{"formula": "hexagonal close-packed strontium", "xc": "DFT (LDA)", "remark": "without LO-TO splitting", "highest optical phonon frequency at Γ [1/cm]": 101}
{"formula": "Mg2Li2Sr3P4", "sg": "P-3m1, no. 164", "xc": "hybrid DFT (HSE06)", "remark": "without LO-TO splitting", "highest optical phonon frequency at Γ [1/cm]": 422}
{"formula": "RuMoTi2", "sg": "Fm-3m, no. 225", "xc": "DFT (LDA)", "remark": "without LO-TO splitting", "highest optical phonon frequency at Γ [1/cm]": 279}
{"formula": "Mn2Ge", "sg": "P63/mmc", "case": "+1.5% shear strain between [0001] and [11-20]", "xc": "MACE-MPA-0 (machine-learned potential)", "remark": "without LO-TO splitting", "highest optical phonon frequency at Γ [1/cm]": 249}
{"formula": "PtZrHfS6", "sg": "P3m1, no. 156", "case": "ε_biax = +0.75% in the (0001) plane", "xc": "r2SCAN+D3(BJ)", "remark": "without LO-TO splitting", "highest optical phonon frequency at Γ [1/cm]": 355}
{"formula": "Al2AgTi", "sg": "P-6m2, no. 187", "xc": "DFT (LDA)", "remark": "without LO-TO splitting", "highest optical phonon frequency at Γ [1/cm]": 337}
{"formula": "GaCoNi2", "sg": "F-43m, no. 216", "xc": "DFT (r2SCAN)", "remark": "without LO-TO splitting", "highest optical phonon frequency at Γ [1/cm]": 267}
{"formula": "Al3InN4", "sg": "Pm, no. 6", "xc": "PET-OMAD-S (machine-learned potential)", "remark": "without LO-TO splitting", "highest optical phonon frequency at Γ [1/cm]": 766}
{"formula": "Bi4Pb2ZnHg", "sg": "I-4, no. 82", "xc": "DFT (PBEsol)", "remark": "without LO-TO splitting", "highest optical phonon frequency at Γ [1/cm]": 161}
{"formula": "SrV2O6", "sg": "C2/m", "case": "at 6 GPa", "xc": "r2SCAN+D3(BJ)", "remark": "without LO-TO splitting", "highest optical phonon frequency at Γ [1/cm]": 934}
{"formula": "iron digermanide", "sg": "I4/mcm, no. 140", "xc": "DFT (PBEsol)", "remark": "without LO-TO splitting", "highest optical phonon frequency at Γ [1/cm]": 309}
{"formula": "InTl2Sc6S3", "sg": "C2/m, no. 12", "xc": "DFT (r2SCAN)", "remark": "without LO-TO splitting", "highest optical phonon frequency at Γ [1/cm]": 356}
{"formula": "Ga3BP3Sb", "sg": "Amm2, no. 38", "xc": "DFT (PBEsol)", "remark": "without LO-TO splitting", "highest optical phonon frequency at Γ [1/cm]": 505}
{"formula": "Mg2YIr2", "sg": "I4/mmm", "case": "on the lattice of Mg2YFe2", "xc": "DFT (PBEsol)", "remark": "without LO-TO splitting", "highest optical phonon frequency at Γ [1/cm]": 363}
{"formula": "PbSnHf4As6", "sg": "I-42m, no. 121", "case": "constrained to the Hf4PbGeAs6 lattice", "xc": "DFT (PBEsol)", "remark": "without LO-TO splitting", "highest optical phonon frequency at Γ [1/cm]": 256}
{"formula": "Cu4CoCdO6", "sg": "Pmm2, no. 25", "xc": "SevenNet-l3i5 (machine-learned potential)", "remark": "not the ground state; without LO-TO splitting", "highest optical phonon frequency at Γ [1/cm]": 505}
{"formula": "BiAgOSe", "sg": "P4/nmm, no. 129", "case": "ε_biax = +3% in the (110) plane", "xc": "DFT (r2SCAN)", "remark": "without LO-TO splitting", "highest optical phonon frequency at Γ [1/cm]": 413}
{"formula": "Pd2Nb", "sg": "Immm, no. 71", "case": "P = 4 GPa", "xc": "PET-OMat-S (machine-learned potential)", "remark": "without LO-TO splitting", "highest optical phonon frequency at Γ [1/cm]": 194}
{"formula": "PdTiZr", "sg": "P4/nmm, no. 129", "case": "ε_biax = +1.6% in the (001) plane", "xc": "hybrid DFT (HSE06)", "remark": "without LO-TO splitting", "highest optical phonon frequency at Γ [1/cm]": 296}
{"formula": "Ti2AgCuGa2", "sg": "P-6m2", "case": "at 12 GPa", "xc": "PET-OMAD-S (machine-learned potential)", "remark": "without LO-TO splitting", "highest optical phonon frequency at Γ [1/cm]": 302}
{"formula": "SnNa2Br4", "sg": "Cmmm, no. 65", "xc": "MACE-MPA-0 (machine-learned potential)", "remark": "without LO-TO splitting", "highest optical phonon frequency at Γ [1/cm]": 172}
{"formula": "silicon disulfide", "sg": "P21/c, no. 14", "xc": "PET-OMAD-S+D3(BJ) (machine-learned potential)", "remark": "without LO-TO splitting", "highest optical phonon frequency at Γ [1/cm]": 595, "experimental value": "SiS2 (bulk chain structure of edge-sharing tetrahedra, Ibam): highest zone-centre phonon 630 cm⁻¹ (Raman)"}
{"formula": "CuAuLaCa", "sg": "F-43m, no. 216", "xc": "DFT (LDA)", "remark": "without LO-TO splitting", "highest optical phonon frequency at Γ [1/cm]": 179}
{"formula": "Zn2Au2La", "sg": "I4/mmm, no. 139", "case": "uniaxial strain ∥ [001]: +1%", "xc": "DFT (PBEsol)", "remark": "without LO-TO splitting", "highest optical phonon frequency at Γ [1/cm]": 164}